Calculated properties

DFT-PBE predicts that tetragonal MnNiO$_{2}$(110) surface (space group P4/mmm) (4.4 Å slab) (remark: not the ground state; doubtful) has a net moment of 1.59 μB/atom.

DFT-PBEsol gives a 2D sheet of Ta$_{3}$Te$_{5}$S a density of states within about 0.4 eV of the Fermi level of 0.561 states/eV per atom.

PBE+D3(BJ) predicts that orthorhombic Sb$_{2}$SSeI$_{2}$ (space group Pmc2$_{1}$) has a calculated smallest direct gap of 1.419 eV.

HSEsol predicts that a 2D sheet of molybdenum(IV) telluride has a calculated band gap of 0.00 eV.

AM05 predicts that orthorhombic NiPdSi$_{2}$(100) surface (space group Pmn2$_{1}$) (8.5 Å slab) (remark: doubtful: it includes the strain energy of another functional's geometry) has a surface energy of 1.91 J/m2.

rVV10 gives tetragonal SrNi$_{2}$As$_{2}$(101) surface (space group I4/mmm) (3.9 Å slab) a calculated band gap of 0.15 eV. Experimentally, bulk SrNi2As2 (I4/mmm) has a band gap of 0 eV (a metal, no gap).

DFT-PBEsol gives the neutral Cl vacancy (VCl) in trigonal Ca$_{2}$AsCl (space group P3m1) (+1.5% biaxial epitaxial strain on (0001) (ordered-phase indexing), 36-atom simulation cell, elemental phases as reference) (remark: doubtful) a defect formation energy of 4.36 eV.

DFT-PBE predicts that L12 NbRu$_{3}$ has a lattice constant a of 3.893 Å, a density of 11.15 g/cm³, a mean distance to the nearest neighbour of 2.752 Å and a shortest distance between two atoms of 2.752 Å.

DFT-r2SCAN predicts that the neutral C vacancy (VC) (next to 5 Ta and 1 Zr) in monoclinic ZrTa$_{4}$C$_{5}$ (space group C2/m) (30-atom supercell) has a mean outward shift of the defect site's first shell of neighbours of 0.088 Å and a largest shift of a host atom of 0.115 Å.

PBE+D3(BJ) gives a Ga dopant on a Sn site (GaSn) in α-stannous oxide (space group P4/nmm) (site fraction 1/16) a lattice constant a of 3.803 Å, a lattice constant c of 4.713 Å, a mean distance from the doped site to its 4 nearest neighbours of 2.169 Å and a change in volume per atom of -2.352 %.

DFT (LDA) predicts that tetragonal YTiGe(100) surface (space group P4/nmm) (6.0 Å slab) (remark: doubtful: it includes the strain energy of another functional's geometry) has a surface energy of 1.88 J/m2.

DFT-PBEsol predicts that orthorhombic HfTi$_{4}$N$_{5}$ (space group Immm) has a lattice constant a of 3.021 Å, a lattice constant b of 4.279 Å, a lattice constant c of 15.12 Å, a density of 7.479 g/cm³, a mean distance to the nearest neighbour of 2.111 Å and a shortest distance between two atoms of 2.096 Å.

DFT-PBEsol predicts that orthorhombic Mn$_{2}$AuAl(110) surface (space group Pmmm) (6.7 Å slab) has a mean distance to the nearest neighbour of 2.641 Å, a distance between the film's outermost nuclei of 4.642 Å and a shortest distance between two atoms of 2.580 Å.

DFT-PBEsol gives the (110) facet of tetrataenite (FeNi) (7.0 Å slab) a work function of 4.73 eV.

DFT-PBE gives hexagonal TaAl(11$\bar{2}$0) surface (space group P$\bar{6}$m2) (4.4 Å slab) a surface energy of 1.93 J/m2.

PET-OMAD-S (machine-learned potential) predicts that trigonal Sr$_{3}$Zn$_{6}$SbAs$_{5}$ (space group P31m) has a transverse speed of sound in a polycrystal of 2.336 km/s and an elastic Debye temperature of 273.8 K.

PW91 predicts that orthorhombic WMoGeSi$_{3}$ (space group Amm2) (remark: doubtful) has a density of states within about 0.2 eV of the Fermi level of 0.098 states/eV per atom.

DFT-PBE gives tetragonal Cu$_{2}$TlSe$_{2}$(100) surface (space group I4/mmm) (7.6 Å slab) (remark: doubtful: it includes the strain energy of another functional's geometry) a surface energy of 0.42 J/m2.

DFT-HSE06 predicts that triclinic Pd$_{2}$As$_{3}$P (space group P1) (remark: doubtful: it includes the strain energy of another functional's geometry) has an energy of mixing from PdAs2 and PdP2 in the C2/c structure of 16.73 meV/atom.

DFT-PBE gives the (110) surface of L10 AuAg (space group P4/mmm) (8.2 Å film) a mean distance to the nearest neighbour of 2.902 Å and a distance between the film's outermost nuclei of 6.253 Å.

B3LYP gives trigonal GaAlSb$_{2}$ (space group P3m1) a calculated widest gap near the Fermi level of 1.355 eV and a calculated gap between filled and empty levels of 1.355 eV.

DFT-PBEsol gives a neutral Al-on-Ca antisite in BaCaAl4 (space group Pmmm) (24-atom cell) a density of states within about 0.4 eV of the Fermi level of 0.504 states/eV per atom.

PBE+D3(BJ) gives orthorhombic barium monosilicide(001) surface (space group Cmcm) (10.2 Å slab) a density of states within about 0.2 eV of the Fermi level of 0.762 states/eV per atom.

DFT-PBE gives the (010) surface of HfMoP2 (space group Imm2) (3.4 Å film) a surface energy of 1.89 J/m2.